Calculations on ZrSnSSe3 in P3m1 with HSE06+D3 yield an a-axis lattice constant of 3.765 Å, a c lattice constant of 12.52 Å, a D_calc of 5.174 g cm⁻³, a mean nearest-neighbour distance of 2.647 Å, a d_min(S–first shell) of 2.565 Å and a longest S bond length in the first coordination shell of 2.565 Å.

With r²SCAN, we obtain for MoRuIrO6 in P3m1 (+0.5% (0001) biaxial strain) an a-axis lattice constant of 3.498 Å, a c lattice constant of 8.275 Å, a D_calc of 9.189 g cm⁻³, a mean nearest-neighbour distance of 2.074 Å, a d_min(O–first shell) of 2.034 Å and a longest O bond length in the first coordination shell of 2.473 Å.

With r²SCAN, we obtain for Hf5Pt3 in P-4m2 (+2% axial strain in the [001] direction) an a-axis lattice constant of 5.278 Å, a c lattice constant of 5.383 Å, a D_calc of 16.36 g cm⁻³, a mean nearest-neighbour distance of 2.709 Å, a d_min(Hf–first shell) of 2.628 Å and a longest Hf bond length in the first coordination shell of 3.400 Å.

With HSE, we obtain for BeCdSeTe in Pmm2 (+0.5% (100) biaxial strain) an a-axis lattice constant of 4.029 Å, a b of 4.151 Å, a c lattice constant of 6.092 Å, a D_calc of 5.346 g cm⁻³, a mean nearest-neighbour distance of 2.446 Å and a d_min(Te–first shell) of 2.467 Å.

With r²SCAN+D3(BJ), we obtain for BSe in R-3m (at 1 GPa) an a-axis lattice constant of 3.242 Å, a c lattice constant of 20.75 Å, a D_calc of 4.737 g cm⁻³, a mean nearest-neighbour distance of 1.881 Å, a d_min(B–first shell) of 1.677 Å and a longest B bond length in the first coordination shell of 1.677 Å.

With r²SCAN, we obtain for TiSiO4 in F-43m an a-axis lattice constant of 7.897 Å, a D_calc of 1.887 g cm⁻³, a mean nearest-neighbour distance of 1.649 Å, a d_min(Ti–first shell) of 1.801 Å and a longest Ti bond length in the first coordination shell of 1.801 Å.

Calculations on white tin (Sn) (+1% axial strain in the [001] direction) with r²SCAN yield an a-axis lattice constant of 5.851 Å, a c lattice constant of 3.237 Å, a D_calc of 7.115 g cm⁻³, a mean nearest-neighbour distance of 3.035 Å, a d_min(Sn–first shell) of 3.035 Å and a longest Sn bond length in the first coordination shell of 3.237 Å. Measurements on unstrained Sn (beta (white tin), I41/amd) find a = 5.832, c = 3.182 Å (298 K, average of several determinations). Measurements on unstrained Sn (white tin, I41/amd) find a density of 7.3 g/cm³ (293 K).

With r²SCAN, we obtain for Sr2PdPtAs2 in Pc an a-axis lattice constant of 6.103 Å, a b of 6.106 Å, a c lattice constant of 8.097 Å, a D_calc of 7.445 g cm⁻³, a mean nearest-neighbour distance of 2.749 Å and a β (conventional cell) of 112.1 degrees.

With r²SCAN, we obtain for ScCu2Si2 in Fmmm an a-axis lattice constant of 5.380 Å, a b of 5.381 Å, a c lattice constant of 10.02 Å, a D_calc of 5.228 g cm⁻³, a mean nearest-neighbour distance of 2.432 Å and an average distance between Cu and its 4 nearest neighbours of 2.342 Å.

Calculations on Sc3Se in Cmcm with r²SCAN yield an a-axis lattice constant of 3.617 Å, a b of 11.03 Å, a c lattice constant of 8.576 Å, a D_calc of 4.151 g cm⁻³ and a mean nearest-neighbour distance of 2.776 Å.

With r²SCAN, we obtain for Cs5F4Cl in C2/m an a-axis lattice constant of 14.47 Å, a b of 4.354 Å, a c lattice constant of 10.91 Å, a D_calc of 4.297 g cm⁻³, a mean nearest-neighbour distance of 3.012 Å and a β (conventional cell) of 119.3 degrees.

Calculations on VInF3 in Pm-3m (-2% (111) biaxial strain) with HSE yield an a-axis lattice constant of 4.186 Å, a D_calc of 5.048 g cm⁻³, a mean nearest-neighbour distance of 2.258 Å, a d_min(F–first shell) of 2.093 Å, a longest F bond length in the first coordination shell of 2.093 Å and an out-of-plane strain normal to (111) of 2.445 %.

Calculations on Sm2O2S in P-3m1 with GGA-PBEsol yield an a-axis lattice constant of 3.844 Å, a c lattice constant of 6.610 Å, a D_calc of 7.160 g cm⁻³ and a mean nearest-neighbour distance of 2.417 Å. As measured, it has a = 3.893 Å (powder XRD) and a density of 6.9 g/cm³ (hexagonal).

With r²SCAN+D3(BJ), we obtain for 1T-HfSe2 in P-3m1 (-0.75% biaxial strain in the (0001) plane) an a-axis lattice constant of 3.716 Å, a c lattice constant of 6.219 Å, a D_calc of 7.513 g cm⁻³, a mean nearest-neighbour distance of 2.656 Å, a d_min(Hf–first shell) of 2.656 Å and a longest Hf bond length in the first coordination shell of 2.656 Å. As measured, unstrained HfSe2 (P-3m1) has a density of 7.46 g/cm³. As measured, unstrained HfSe2 (hexagonal, P-3m1) has a = 3.745, c = 6.16 Å.

Calculations on IrPt4 in I4/m with r²SCAN yield an a-axis lattice constant of 6.199 Å, a c lattice constant of 3.917 Å, a D_calc of 21.45 g cm⁻³, a mean nearest-neighbour distance of 2.756 Å and an average distance between Ir and its 12 nearest neighbours of 2.766 Å.

With r²SCAN, we obtain for Co2AgAl in P3m1 an a-axis lattice constant of 2.711 Å, a c lattice constant of 8.434 Å, a D_calc of 7.819 g cm⁻³, a mean nearest-neighbour distance of 2.517 Å, a d_min(Ag–first shell) of 2.711 Å and a longest Ag bond length in the first coordination shell of 2.801 Å.

With r²SCAN, we obtain for GaAlAsSb in R3m an a-axis lattice constant of 4.197 Å, a c lattice constant of 20.55 Å, a D_calc of 4.662 g cm⁻³, a mean nearest-neighbour distance of 2.518 Å, a d_min(Al–first shell) of 2.458 Å and a longest Al bond length in the first coordination shell of 2.613 Å.

With HSE, we obtain for Fr2MoAgI6 in Fm-3m an a-axis lattice constant of 11.80 Å, a D_calc of 5.703 g cm⁻³ and a mean nearest-neighbour distance of 3.120 Å.

With r²SCAN, we obtain for GaAlInB2N5 in Cm (-1.6% (001) biaxial strain) an a-axis lattice constant of 15.24 Å, a b of 2.900 Å, a c lattice constant of 4.346 Å, a D_calc of 5.450 g cm⁻³, a mean nearest-neighbour distance of 1.701 Å and a d_min(Al–first shell) of 1.861 Å.

With r²SCAN, we obtain for K2TlI3 in Immm an a-axis lattice constant of 5.004 Å, a b of 7.073 Å, a c lattice constant of 15.05 Å, a D_calc of 4.135 g cm⁻³, a mean nearest-neighbour distance of 3.536 Å and an average distance between K and its 6 nearest neighbours of 3.540 Å.

Calculations on SiO2 in P21/c with r²SCAN yield an a-axis lattice constant of 8.498 Å, a b of 4.950 Å, a c lattice constant of 9.820 Å, a D_calc of 2.333 g cm⁻³, a mean nearest-neighbour distance of 1.611 Å and a β (conventional cell) of 124.1 degrees. In the lab, SiO2 (amorphous, fused quartz fiber) shows a density of 2.2 g/cm³.

Calculations on AlScIn2N4 in Cmmm with r²SCAN yield an a-axis lattice constant of 6.345 Å, a b of 8.955 Å, a c lattice constant of 3.187 Å, a D_calc of 6.558 g cm⁻³ and a mean nearest-neighbour distance of 2.187 Å.

Calculations on BaCaIrAgN in Imma with r²SCAN yield an a-axis lattice constant of 7.535 Å, a b of 7.617 Å, a c lattice constant of 7.804 Å, a D_calc of 7.289 g cm⁻³, a mean nearest-neighbour distance of 2.511 Å and a d_min(Ag–first shell) of 3.314 Å.

With r²SCAN, we obtain for ScCoIr2B2 in Cccm an a-axis lattice constant of 5.184 Å, a b of 9.249 Å, a c lattice constant of 6.013 Å, a D_calc of 11.75 g cm⁻³, a mean nearest-neighbour distance of 2.272 Å and a d_min(Sc–first shell) of 2.996 Å.